Simulation summary

We ran r²SCAN+D3(BJ)-ATM on Ti₂SiGeO₈ [I4̄m2, no. 119] (remark: without LO-TO splitting) and found that its ω_max(Γ) is 987 cm⁻¹.
When Gd3NiAg2 [P4/mmm] is calculated with MACE-MPA-0 (machine-learned potential), the formation energy per atom is -0.31 eV per atom.
We ran PET-OMat-S (machine-learned potential) on AlIn₄CuTe₈ [P4̄2m, no. 111] (remark: without LO-TO splitting) and found that its ω_max(Γ) is 302 cm⁻¹.
When V₃TaCN [Cm, no. 8] is calculated with PET-OMat-S (machine-learned potential), the lowest ω_opt(Γ) (< 0 if imaginary) is 161.4 cm⁻¹.
We ran PBEsol on TaWV2Ge2 [P4mm] and found that its theoretical band gap is 0.00 eV.
When Sn₄Pd [Ccce, no. 68] is calculated with r2SCAN, the V/N is 24.2 Å3/atom. Measurements on it find a volume of 23.55 Å³/atom (diffraction).
When Pb₂SrBa₃S₈ [C2, no. 5] is calculated with WC, the theoretical band gap is 1.58 eV.
We ran r2SCAN on thortveitite-type In₂Si₂O₇ (-2% uniaxial strain along [001]) and found that its lowest ω_opt(Γ) (< 0 if imaginary) is 108.3 cm⁻¹.
When W₈TiTa [P1̄, no. 2] is calculated with rev-vdW-DF2, the electronic DOS in a window of about ±0.2 eV centered on the Fermi energy is 0.466 states/eV per atom.
When Al₈Sr₃Ba [P3m1, no. 156] (on the lattice of BaCa3Al8) is calculated with LDA, the electronic DOS in a window of about ±0.4 eV centered on the Fermi energy is 0.495 states/eV per atom.
We ran MACE-MPA-0 (machine-learned potential) on Zn₄YSr [Immm, no. 71] and found that its formation energy per atom is -0.30 eV per atom.
We ran HISS+SOC on OsNaCsO₄ [I4̄, no. 82] and found that its V/N is 23.6 Å3/atom.
We ran PBEsol on Ca₂Ba₃As₄ [C2/m, no. 12] and found that its formation energy per atom is -1.10 eV per atom.
When Al₄P₃As [P4̄m2, no. 115] (-0.8% uniaxial strain along [100]) is calculated with HSE06, the theoretical direct gap E_g,dir is 2.166 eV.
We ran optB88-vdW on Ga₂Mn₂S₅ [P3̄m1, no. 164] (remark: not the ground state) and found that its magnetic moment is 1.05 μ_B/atom.
We ran r2SCAN on Au₄SrBaO₄ [I4̄m2, no. 119] and found that its calculated density is 9.731 g cm⁻³, its average nearest-neighbor distance is 2.131 angstrom, its a-axis length is 5.933 angstrom, its unit cell dimension c is 10.44 angstrom, its average bond length from Ba to its 2 closest atoms is 2.594 angstrom and its average bond length from Sr to its 2 closest atoms is 2.444 angstrom.
When LaSbS₂F₂ [Pmn2₁, no. 31] is calculated with SevenNet-l3i5+D3(BJ) (machine-learned potential), the V/N is 18.9 Å3/atom.
When InSiTe₃ [R3̄, no. 148] is calculated with rVV10, the conduction-band effective mass is 0.07 m_0.
We ran WC on AlZnMgBa [F4̄3m, no. 216] (at 1.5 GPa) and found that its V/N is 24.2 Å3/atom.
We ran HSE06 on YRhGe3 [I4mm] (remark: without LO-TO splitting) and found that its ω_max(Γ) is 281 cm⁻¹.
We ran MACE-MPA-0 (machine-learned potential) on ZnLaPO [R3̄m, no. 166] (-1.5% uniaxial strain along [11-20]) and found that its lowest ω_opt(Γ) (< 0 if imaginary) is 71.81 cm⁻¹.
When Cd2HgZn3S6 [P3m1] (+2% biaxial strain in the (10-10) plane, other dimensions held) is calculated with r2SCAN, the strain energy is 8.424 meV/atom and the mean in-plane stress (negative in compression) is 2.877 GPa.
We ran PBEsol on K2MgBrClI2 [Immm] and found that its v_t (polycrystal) is 1.578 km s⁻¹ and its Debye temperature from elastic wave velocities is 163.6 K.
We ran r²SCAN+rVV10 on Zn2Si2P3Sb [C2] and found that its theoretical band gap is 1.14 eV.
When ZrY₂P₃ [I4/mmm, no. 139] (+1% biaxial strain in the (001) plane) is calculated with r2SCAN, the lowest ω_opt(Γ) (< 0 if imaginary) is 106.0 cm⁻¹.
When SnPb₄S₃Se₂ [Imm2, no. 44] is calculated with LDA, the formation energy per atom is -0.57 eV per atom.
When InScGaN₃ [Imm2, no. 44] is calculated with HSE06, the V/N is 11.2 Å3/atom.
We ran r2SCAN on hexagonal Mn₃Ge (+2.4% biaxial strain in the (0001) plane, other dimensions held) (remark: without LO-TO splitting) and found that its ω_max(Γ) is 252 cm⁻¹.
When CdPt₂Fe [P4/mmm, no. 123] is calculated with SOGGA, the electronic DOS in a window of about ±0.2 eV centered on the Fermi energy is 0.584 states/eV per atom, the average Fermi velocity is 5.111 10⁵ m/s, the electron spin polarization in an energy window around E_F is -46.68 % and the largest on-site spin moment is 2.972 μ_B.
When PdBaSi₃ [I4mm, no. 107] is calculated with r²SCAN+SOC, the formation energy per atom is -0.50 eV per atom.
We ran rMS-RPBEl on kesterite ZnAg₂GeSe₄ and found that its V/N is 25.4 Å3/atom.
When scheelite-type MoPbO₄ is calculated with PBEsol, the average lattice thermal conductivity at 300 K is 1.422 W/mK, the lattice contribution to the thermal conductivity normal to the c axis at 300 K is 1.483 W/mK, the κ_L,c(300 K) is 1.302 W/mK and the Tr(κ_L)/3 at 300 K with zero isotopic mass variance is 1.425 W/mK. Experimentally, it has a thermal conductivity of 1.5 W/(m K) (scheelite, single crystal, 298 K), a thermal conductivity of 1.5 W/(m K) (295 K, quoted from Pinnow et al.) and a thermal conductivity of 1.5 W/(m K) (along c).